Simulation summary

We ran PBEsol on PbCaCd₂O₄ (No. 123) and found that its volume is 15 Å³ per atom. We ran PBEsol on tetragonal rutile SnO₂ (+3% uniaxial strain along [001], other dimensions held) and found that its ΔE vs. the undeformed cell is 12.89 meV/atom and its uniaxial normal stress (compression negative) is 10.94 GPa. When PdAuSn₈ (No. 21) (+1% biaxial strain in the (001) plane) is calculated with MACE-MPA-0 (machine-learned potential), the ΔE vs. the undeformed cell is 1.215 meV/atom and the direction-averaged in-plane stress σip (positive for tension) is 0.754 GPa. When ScRh6AsP3 (P-6) is calculated with PBE, the cell parameter a is 7.096 Å, the c is 3.711 Å, the theoretical density is 8.517 g cm⁻³ and the mean distance to the closest neighbouring atom is 2.349 Å. We ran LDA on BaSrTi2O6 (Pmm2) (+1.6% uniaxial strain along [001]) and found that its CBM effective mass is 0.66 mₑ. When Al3Ta2N3O4 (I-4m2) is calculated with MACE-MPA-0 (machine-learned potential) (remark: without LO-TO splitting), the highest phonon wavenumber at q = 0 (without LO–TO splitting) is 939 cm-1. When an atomically thin sheet of HfSSe (-0.5% biaxial strain in its plane) is calculated with LDA, the CBM depth below vacuum is 5.3 eV. We ran r²SCAN+rVV10 on Ba2InNbO6 (P4/mmm) and found that its volume is 14 Å³ per atom. We ran RPBE on PdNiGeSi (No. 99) and found that its density of states within about 0.2 eV of the Fermi energy is 0.298 states/eV per atom. We ran MACE-MPA-0 (machine-learned potential) on ordered In₀.₆Ga₀.₄Sb (No. 160) (-3% biaxial strain in the (0001) plane) and found that its ΔE vs. the undeformed cell is 17.95 meV/atom and its direction-averaged in-plane stress σip (positive for tension) is -2.926 GPa. Experiment gives CdGa2Se4 (I-4) an electron mass of 0.14 m_e (single crystal, 13 K, analysis of measured exciton spectra). When defect chalcopyrite CdGa₂Se₄ is calculated with PBE, the CBM effective mass is 0.14 mₑ. When ordered In₀.₅Al₀.₅N (No. 160) (on the lattice of InGaN2) is calculated with PET-OMat-S (machine-learned potential) (remark: without LO-TO splitting), the highest phonon wavenumber at q = 0 (without LO–TO splitting) is 663 cm-1. We ran PBEsol on CPb₂O₆ (No. 5) and found that its volume is 12 Å³ per atom. When antiperovskite Co3SnC (Pm-3m) (-1.2% biaxial strain in the (001) plane) is calculated with PBE, the volume is 11 Å³ per atom. When In5P4As (I-4m2) (+1.5% biaxial strain in the (001) plane) is calculated with GFN1-xTB (tight binding), the ΔE vs. the undeformed cell is 2.496 meV/atom and the direction-averaged in-plane stress σip (positive for tension) is 1.036 GPa. We ran MACE-MPA-0 (machine-learned potential) on an atomically thin sheet of YCI (+3% uniaxial strain along a shortest lattice vector) and found that its ΔE vs. the undeformed cell is 5.704 meV/atom and its 2D uniaxial stress σ (positive in tension) is 2.467 N/m. We ran PBEsol on Na₂ZnPbO₄ (No. 20) and found that its theoretical minimum direct energy gap is 0.820 eV. When gamma''-FeN (-0.8% uniaxial strain along [110]) is calculated with PET-OMat-S (machine-learned potential), the min. optical phonon freq. at Γ (imag. as negative) is 607.9 cm-1. When InGaScN₃ (No. 107) is calculated with PBE, the theoretical density is 6.226 g cm⁻³, the mean distance to the closest neighbouring atom is 2.121 Å, the cell parameter a is 3.107 Å, the c is 15.01 Å and the average distance from the Sc site to its 5 nearest neighbors is 2.206 Å. When alpha-NaH₂N (+4.5% uniaxial strain along [001], other dimensions held) is calculated with PBEsol, the CBM effective mass is 0.44 mₑ. When Li₃Mn₈O₁₆ (No. 115) is calculated with r2SCAN, the net magnetization is 1.0 μB/atom. We ran rev-vdW-DF2 on InB₃N₂P₂ (No. 156) and found that its volume is 14 Å³ per atom. When Mg₃Zn₃SSe₅ (No. 8) is calculated with r2SCAN, the cell parameter a is 7.034 Å, the unit-cell parameter b is 12.19 Å, the c is 7.069 Å, the theoretical density is 4.041 g cm⁻³, the mean distance to the closest neighbouring atom is 2.452 Å and the lattice parameter β (conventional cell) is 109.3 degrees. When orthorhombic PdGe (-1% biaxial strain in the (010) plane) is calculated with PBEsol, the density of states within about 0.2 eV of the Fermi energy is 0.279 states/eV per atom, the ΔE vs. the undeformed cell is 1.278 meV/atom and the direction-averaged in-plane stress σip (positive for tension) is -1.332 GPa. When Fe₃Sb (No. 221) is calculated with PBEsol, the C12 is 113.7 GPa, the C44 is 77.79 GPa, the largest local spin magnetic moment μ_spin is 2.328 μ_B, the Hill-averaged Poisson ratio is 0.332, the aggregate compressional wave velocity VP is 4.668 km/s and the vt (polycrystal) is 2.339 km/s. We ran PBE on Ta4WTi2C7 (Cm) (-2.4% biaxial strain in the (001) plane) and found that its volume is 10 Å³ per atom. When ordered Mg₀.₅Zn₀.₅Se (No. 160) is calculated with PET-MAD-S 1.6 (machine-learned potential), the Hill-averaged shear modulus GH is 22.43 GPa, the modulus of elasticity (Hill average) is 58.93 GPa, the C11 is 88.16 GPa, the C12 is 36.64 GPa, the C13 is 31.79 GPa and the C33 is 98.19 GPa. We ran PBEsol on PtPd₂NiSi₄ (No. 6) (-1.5% biaxial strain in the (001) plane) and found that its maximum first-shell Si–neighbour separation r_max is 2.798 Å and its εzz (z normal to the (001) plane) is 1.641 %. We ran PBEsol+D3 on KLaSn₂O₆ (No. 123) (started as Cm) and found that its theoretical minimum direct energy gap is 1.519 eV. When Ga3PAsSb (Imm2) is calculated with MACE-MPA-0 (machine-learned potential), the formation energy is -0.3 eV/atom. Experiment gives Ni3Al (Pm-3m) an ordered moment of 0.075 μB (cubic Cu3Au type (L1_2), for Ni, magnetisation). We ran AM05 on γ′-Ni3Al (Pm-3m) (remark: doubtful: the smearing may have much effect on the result) and found that its density of states within about 0.2 eV of the Fermi energy is 1.147 states/eV per atom, its mean carrier speed at the Fermi energy is 2.090 10⁵ m/s and its largest local spin magnetic moment μ_spin is 0.001 μ_B. We ran PBE on Ag₃Ge (No. 221) and found that its density of states within about 0.2 eV of the Fermi energy is 0.336 states/eV per atom, its mean carrier speed at the Fermi energy is 10.02 10⁵ m/s, its direction-averaged Drude plasma frequency is 7.360 eV and its product of resistivity and electron mean free path, averaged over directions is 9.748 10⁻¹⁶ Ω m².